{"formula": "Sc2GaN3", "sg": "I4/mmm", "xc": "hybrid DFT (HSE06)", "calculated energy gap [eV]": 1.49}
{"formula": "HfO2", "sg": "Pbcn", "case": "at 6 GPa", "xc": "DFT (PBE)", "volume per atom [Å³/atom]": 12.1, "observed": "HfO2 (P21/c) at ambient pressure: volume 11.53 Å³/atom (diffraction)"}
{"formula": "CaCoF5", "sg": "C2/c", "xc": "PBE+U", "total magnetic moment per atom [μB per atom]": 0.00}
{"formula": "CoZnO2", "sg": "R-3m", "case": "started as C2/m", "xc": "DFT (PBEsol)", "volume per atom [Å³/atom]": 9.4}
{"formula": "TaSiC2", "sg": "P3m1", "xc": "DFT (PBEsol)", "density of states N(E) averaged over approximately EF ± 0.4 eV [states/eV per atom]": 0.323}
{"formula": "CdHgZn2S4", "sg": "P3m1", "case": "at 2 GPa", "xc": "HSE06@PBE", "calculated energy gap [eV]": 1.66}
{"formula": "Fe2CoPd", "sg": "P4/mmm", "case": "+1.5% shear strain between [100] and [001]", "xc": "DFT (r2SCAN)", "remark": "doubtful: it relaxed to a cell whose proportions differ from the given one's by over 8%", "density of states N(E) averaged over approximately EF ± 0.2 eV [states/eV per atom]": 0.793, "average band velocity magnitude at EF [10⁵ m/s]": 3.565, "spin polarization near EF [%]": -68.14, "largest on-site spin moment [μ_B]": 3.161, "energy difference ΔE with respect to the unstrained lattice [meV atom⁻¹]": 0.887, "shear stress [GPa]": 1.483}
{"formula": "IrNiSi2", "sg": "Pmn2_1", "xc": "SevenNet-0 (machine-learned potential)", "remark": "doubtful: it relaxed to a cell whose proportions differ from the given one's by over 8%", "volume per atom [Å³/atom]": 13.4}
{"formula": "NaI", "sg": "Fm-3m", "xc": "SevenNet-l3i5 (machine-learned potential)", "formation energy [eV atom⁻¹]": -1.37, "observed": "formation enthalpy -287.8 kJ/mol, or -1.491 eV/atom (298 K)"}
{"formula": "TiVAl2", "sg": "P4/mmm", "xc": "DFT (LDA)", "density of states N(E) averaged over approximately EF ± 0.2 eV [states/eV per atom]": 0.781, "average band velocity magnitude at EF [10⁵ m/s]": 3.650}
{"formula": "half-Heusler MgAuSn", "sg": "F-43m", "case": "+2.4% uniaxial strain along [110]", "xc": "PBE+D3", "density of states N(E) averaged over approximately EF ± 0.2 eV [states/eV per atom]": 0.333, "average band velocity magnitude at EF [10⁵ m/s]": 10.14, "energy difference ΔE with respect to the unstrained lattice [meV atom⁻¹]": 3.698, "longitudinal stress in uniaxial tension (+) or compression (−) [GPa]": 2.018}
{"formula": "Al2NP", "sg": "P3m1", "xc": "SevenNet-l3i5 (machine-learned potential)", "volume per atom [Å³/atom]": 14.7}
{"formula": "SnSi2", "sg": "I-4m2", "xc": "GFN1-xTB (tight binding)", "c44 [GPa]": 34.63, "VRH Poisson's ratio": 0.325, "Vickers hardness HV from an empirical formula [GPa]": 4.451, "polycrystalline longitudinal sound velocity [km/s]": 5.435, "speed of sound (shear waves, polycrystal) [km/s]": 2.767, "θD from elastic constants [K]": 315.1}
{"formula": "CoCu3Al8", "sg": "C2", "xc": "DFT (r2SCAN)", "density of states N(E) averaged over approximately EF ± 0.4 eV [states/eV per atom]": 0.365}
{"formula": "In5GaAl2N8", "sg": "Cm", "case": "-3.6% biaxial strain in the (001) plane", "xc": "DFT (r2SCAN)", "electron band mass [m_e]": 0.14}
{"formula": "Hf2ZrTiO8", "sg": "Cm", "case": "at 8 GPa", "xc": "DFT (PBEsol)", "calculated minimum direct band gap [eV]": 3.247}